DFT results

When ZrTiSi2 (space group Pmmn) is calculated with RPBE, the calculated VBM–CBM gap is 0.0 eV.
We ran DFT (PBEsol) on SnSi7 (space group Amm2) (pressure: 1.5 GPa) (remark: doubtful: the gap is so narrow that the bands may be crossed or inverted) and found that its calculated VBM–CBM gap is 0.0 eV.
We ran DFT (PBE) on Zr3Si2O10 (space group I4/mmm) (pressure: 1.5 GPa) and found that its calculated VBM–CBM gap is 0.2 eV.
Experiment gives In2CuAgSe4 (alloy, I-42d) a band gap of 1.14 eV (film, optical absorption). When In2CuAgSe4 (space group Aem2) is calculated with HSE06 hybrid DFT, the calculated VBM–CBM gap is 0.0 eV.
Measurements on BP (phase not stated) find a band gap of 2.1 eV (approximate value). We ran HSE06 hybrid DFT on wurtzite boron phosphide and found that its calculated VBM–CBM gap is 1.7 eV.
In experiments on Mn3Ga (tetragonal DO22, I4/mmm), the band gap is 0 eV (a metal, no gap). When Mn3Ga (space group Pm-3m) is calculated with DFT (PBE), the calculated VBM–CBM gap is 0.0 eV.
When ZnSnO2 (space group P4mm) (on the lattice of CdSnO2) is calculated with r2SCAN+rVV10, the calculated VBM–CBM gap is 1.7 eV.
We ran DFT (PBEsol) on AlGa5N4P2 (space group P3m1) (-1.5% biaxial strain parallel to (0001)) and found that its calculated VBM–CBM gap is 0.0 eV.
We ran HSE06@PBE on Sr2SeSO2 (space group Cc) (+2% biaxial strain parallel to (001)) and found that its calculated VBM–CBM gap is 2.5 eV.
Experiment gives unstrained SiC (2H, P63mc) a band gap of 3.33 eV (indirect). When 2H-silicon carbide (space group P6_3mc) (+0.75% biaxial strain parallel to (0001)) is calculated with PBE0, the calculated VBM–CBM gap is 4.0 eV.
When Pb3S2Te (space group I4/mmm) (-1.5% [001] uniaxial strain, lateral dimensions fixed) is calculated with HSEsol, the calculated VBM–CBM gap is 0.3 eV.
When MoWTaN3 (space group R3) (+3% biaxial strain parallel to (0001)) is calculated with DFT (PBEsol), the calculated VBM–CBM gap is 0.0 eV.
When Ga4Br7 (space group R-3m) is calculated with HSE06@PBE, the calculated VBM–CBM gap is 2.9 eV.
We ran HSE06 hybrid DFT on Al2YBN4 (space group P3m1) and found that its calculated VBM–CBM gap is 3.0 eV.
We ran r2SCAN0 on Na2TiO3 (space group C2/c) (+1% uniaxial strain along [001], other dimensions held) and found that its calculated VBM–CBM gap is 6.1 eV.
We ran DFT (PBE) on CoNiSi2 (space group P21) (-1% uniaxial strain along [001]) and found that its calculated VBM–CBM gap is 0.0 eV.
When ZnMg2O3 (space group P-3m1) is calculated with HSE06@PBE, the calculated VBM–CBM gap is 5.0 eV.
When unstrained WS2 (layer-type, P63/mmc) is measured, the band gap is 1.35 eV. When tungsten disulfide (space group P6_3/mmc) (ε_biax = +2.4% in the (0001) plane, all other strains zero) is calculated with GW (G0W0 from LDA), the calculated VBM–CBM gap is 1.3 eV.
When HfTi3 (space group P6_3/mmc) is calculated with r2SCAN meta-GGA, the calculated VBM–CBM gap is 0.0 eV.
When HgPbSe2 (space group R3m) (in the PbHgTe2 lattice) is calculated with PBE+D3(BJ) (remark: doubtful: the gap is so narrow that the bands may be crossed or inverted), the calculated VBM–CBM gap is 0.1 eV.
In the lab, HgTe (F-43m) shows a band gap of 0 eV (a semimetal, at an unstated temperature). We ran HSE03 on wurtzite mercury telluride and found that its calculated VBM–CBM gap is 0.0 eV.
When AlInPSb (space group P-4m2) (uniaxial [100] strain of -2%) is calculated with r2SCAN meta-GGA, the calculated VBM–CBM gap is 0.4 eV.
When Cu3Al (space group Pmmn) (-1% biaxial strain in the (001) plane) is calculated with DFT (PBEsol), the calculated VBM–CBM gap is 0.0 eV.
When Cs3BrI2 (space group P4/mmm) (+1.5% biaxial strain parallel to (001)) is calculated with LAK, the calculated VBM–CBM gap is 4.5 eV.
When Ca4PSbO (space group I4mm) (+0.8% biaxial strain parallel to (001)) is calculated with r2SCAN+rVV10, the calculated VBM–CBM gap is 1.5 eV.
When SnMg2SiO6 (space group R3) is calculated with DFT (PBEsol), the calculated VBM–CBM gap is 3.5 eV.
When Cd3Mg3S5Se (space group P3m1) is calculated with HSE06@PBE, the calculated VBM–CBM gap is 2.1 eV.
When ZrHfSSe3 (space group P3m1) (ε_biax = +1.5% in the (0001) plane, all other strains zero) is calculated with HSE06 hybrid DFT, the calculated VBM–CBM gap is 1.1 eV.
When CdZnTe2 (space group P3m1) is calculated with HSE06 hybrid DFT, the calculated VBM–CBM gap is 1.5 eV.
Experiment gives unstrained AlAs (F-43m) a band gap of 2.17 eV (300 K, indirect). We ran GLLB-SC on wurtzite aluminum arsenide (space group P6_3mc) (applied [0001]–[11-20] shear of +4.5%) and found that its calculated VBM–CBM gap is 2.8 eV.
When VScPb2O6 (space group P4/mmm) is calculated with DFT (PBE), the calculated VBM–CBM gap is 0.0 eV.
We ran DFT (PBE) on TiVSi4 (space group F222) (at 3 GPa) and found that its calculated VBM–CBM gap is 0.0 eV.